{"formula": "K3RbAg2Bi2", "sg": "Pm", "xc": "r2SCAN+rVV10", "reciprocal of the direction-averaged inverse hole effective mass [mₑ]": 1.513}
{"formula": "ScNb2Al", "sg": "P4/mmm", "xc": "PET-OMat-S (machine-learned potential)", "E_f [eV per atom]": -0.1}
{"formula": "Al4NP3", "sg": "R3m", "xc": "GFN1-xTB (tight binding)", "lowest optical phonon frequency at Γ (imaginary shown as negative) [cm^-1]": 71.36}
{"formula": "GaAl3As3Sb", "sg": "P3m1", "case": "+2.4% biaxial strain in the (0001) plane", "xc": "r2SCAN", "lowest optical phonon frequency at Γ (imaginary shown as negative) [cm^-1]": 48.22}
{"formula": "Nb3V2Cr", "sg": "Cmmm", "case": "+3.6% biaxial strain parallel to (001), zero out-of-plane strain", "xc": "rMS-RPBEl", "remark": "doubtful: it relaxed to a cell whose proportions differ from the given one's by over 8%", "density of states N(E) averaged over approximately EF ± 0.2 eV [states/eV per atom]": 1.626, "ΔE vs. the undeformed cell [meV per atom]": 46.04, "half-trace of the in-plane stress tensor (compression negative) [GPa]": 12.42}
{"formula": "NaKTa2S4", "sg": "P-3m1", "xc": "PET-MAD-S 1.6 (machine-learned potential)", "volume [Å^3/atom]": 19}
{"formula": "TiTaCo2Si2", "sg": "Amm2", "xc": "HSE06", "lowest optical phonon frequency at Γ (imaginary shown as negative) [cm^-1]": 89.26}
{"formula": "fluorite-type cobalt disilicide", "case": "+2% isotropic strain within the (001) plane", "xc": "PBEsol", "volume [Å^3/atom]": 13, "experiment": "unstrained CoSi2 (Fm-3m): volume 12.87 Å³/atom (diffraction)"}
{"formula": "Zr2NiSb", "sg": "Amm2", "xc": "MACE-MPA-0 (machine-learned potential)", "B0 [GPa]": 124}
{"formula": "Mg5ZnO6", "sg": "P-6m2", "case": "under 2 GPa pressure", "xc": "r2SCAN", "(V − V0)/V0 [%]": -1.339}
{"formula": "Ni2CoGa", "sg": "F-43m", "xc": "MS2", "net spin moment [μ_B/atom]": 0.6}
{"formula": "AlB3N3As", "sg": "Cm", "case": "fixed AlB3N3P cell", "xc": "vdW-DF2", "density of states N(E) averaged over approximately EF ± 0.2 eV [states/eV per atom]": 0.106}
{"formula": "NbTa2MoB4", "sg": "Amm2", "xc": "PBEsol", "electrical resistivity at 300 K [μΩ·cm]": 13}
{"formula": "ordered Sn0.5Ge0.4Si0.1", "sg": "Imm2", "xc": "PET-MAD-S 1.6 (machine-learned potential)", "lowest optical phonon frequency at Γ (imaginary shown as negative) [cm^-1]": 37.15}
{"formula": "Nb3Ru", "sg": "Fm-3m", "case": "under 10 GPa pressure", "xc": "r2SCAN", "remark": "without LO-TO splitting", "top zone-centre optical mode [cm^-1]": 246}
{"formula": "Ga2AlBAs4", "sg": "P-42m", "xc": "LDA", "reciprocal of the direction-averaged inverse hole effective mass [mₑ]": 0.174, "G_VRH [GPa]": 52.55, "E_Hill [GPa]": 131.5, "single-crystal elastic constant C11 [GPa]": 142.0, "single-crystal elastic constant C12 [GPa]": 62.73}